Calculated properties

Task: estimate the EAM (force field) result for AlCu (P4/mmm) (remark: doubtful: it relaxed to a cell whose proportions differ from the given one's by over 8%).
Answer: lowest ω$_{opt}$(Γ) (< 0 if imaginary) 253.7 cm^-1

Q: What does PBE+D3(BJ) give for AuPAsBr (R3m)?
A: The ρ$_{calc}$ is 6.600 g/cm^3, the mean nearest-neighbour (NN) spacing is 2.474 Å, the length of lattice vector a is 3.536 Å, the c is 26.69 Å and the P-site bond length averaged over the 3 nearest neighbours is 2.409 Å.

Task: estimate the rev-vdW-DF2 result for a freestanding sheet of Pb$_4$S$_3$Se (remark: doubtful).
Answer: CBM depth below vacuum 3.47 eV

Q: What does PBEsol give for iron cobalt magnesium carbide (Fe$_3$Co$_3$Mg$_2$C$_2$) (P4mm) (uniaxially strained by +1% along [110])?
A: The volume is 10.6 Å³ per atom.

Task: estimate the PBEsol result for copper tin fluoride (CuSnF$_6$) (R-3) (uniaxially strained by +1% along [0001]).
Answer: volume 13.4 Å³ per atom
When unstrained CuSnF6 (R-3) is measured, the volume is 13.12 Å³/atom (diffraction).

Q: What does PET-OMat-S (machine-learned potential) give for Al$_3$Ga$_2$N$_3$As$_2$ (Cm)?
A: The volume is 15.0 Å³ per atom.

Q: What does PBE+D3(BJ) give for indium gallium telluride (InGa$_3$Te$_4$) (P3m1)?
A: The ρ$_{calc}$ is 5.549 g/cm^3, the mean nearest-neighbour (NN) spacing is 2.629 Å, the length of lattice vector a is 4.129 Å, the c is 16.91 Å and the Te-site bond length averaged over the 3 nearest neighbours is 2.727 Å.

Q: What does LDA give for HfZr$_4$CN$_4$ (R-3m) (uniaxially strained by +4.5% along [0001])?
A: The ⟨ε$_⊥$⟩ is -1.204 %.

Q: What does HSE06@PBE give for ZrSi$_3$O$_8$ (C2/m)?
A: The computed smallest direct gap is 5.118 eV.

Q: What does PBE give for HfTiZr2O8 (I-42m) (+1.5% uniaxial strain along [001], other dimensions held)?
A: The hole eff. mass (directional harmonic avg.) is 1.706 m₀, the E(ε) − E(0) is 1.912 meV per atom and the tension-positive uniaxial stress is 3.952 GPa.

Q: What does PBEsol give for YScV2O6 (P-3m1) (spins ferromagnetic) (remark: doubtful: it includes the strain energy of another functional's geometry)?
A: The enthalpy of formation is -2.88 eV per atom.

Q: What does PBE give for Sr2HfTiO6 (I4/m)?
A: The ρ$_{calc}$ is 6.329 g/cm^3, the mean nearest-neighbour (NN) spacing is 2.123 Å, the length of lattice vector a is 5.670 Å, the c is 8.121 Å and the min. NN distance for Ti is 1.982 Å.

Q: What does PBE+D3(BJ) give for Ga$_8$SeS$_7$ (P3m1)?
A: The length of lattice vector a is 3.610 Å, the c is 30.96 Å, the ρ$_{calc}$ is 4.092 g/cm^3, the mean nearest-neighbour (NN) spacing is 2.358 Å, the minimum first-shell distance around Ga is 2.347 Å and the distance from gallium to the furthest atom in its first coordination sphere is 2.448 Å.

Task: estimate the rVV10 result for YGe$_2$SbTe$_5$ (P3m1) (P3m1 configuration, 30% heteroatomic pairs).
Answer: ρ$_{calc}$ 5.689 g/cm^3, mean nearest-neighbour (NN) spacing 2.978 Å, length of lattice vector a 4.321 Å and c 35.88 Å

Task: estimate the SevenNet-0 (machine-learned potential) result for Sc2BiAlO6 (R3) (-1% uniaxial strain along [0001]).
Answer: E(ε) − E(0) 0.564 meV per atom and tension-positive uniaxial stress -1.495 GPa

Q: What does PBE give for Li4NH (I41/a) (+2% biaxial strain in the (100) plane)?
A: The hole eff. mass (directional harmonic avg.) is 2.364 m₀.